First-principles data

InGa2Al2Sb5 (Imm2); PBE+D3; computed band-gap energy: 0.34 eV
Ti2MoWCN (Imm2); DFT-LDA; computed band-gap energy: 0.00 eV
MnNbP2 (P-3m1), at 1.5 GPa; WC; computed band-gap energy: 0.00 eV
GaAlNP (P3m1), -1% uniaxial strain along [11-20]; GGA-PBEsol; computed band-gap energy: 0.00 eV
MgCd₅S₃Se₃ (P3m1); HSE06@PBE; computed band-gap energy: 1.63 eV
RuSi (P63/mmc), started as wurtzite; HSE; computed band-gap energy: 0.00 eV [measured: RuSi (P213): band gap 0.31 eV (activated resistivity)]
ordered SrHf₀.₅Zr₀.₅O₃ (I4/m); PBE0; computed band-gap energy: 6.23 eV
AlN (Fm-3m); GGA-PBEsol; computed band-gap energy: 4.46 eV [measured: AlN (wurtzite, P63mc): band gap 6.2 eV (298 K)]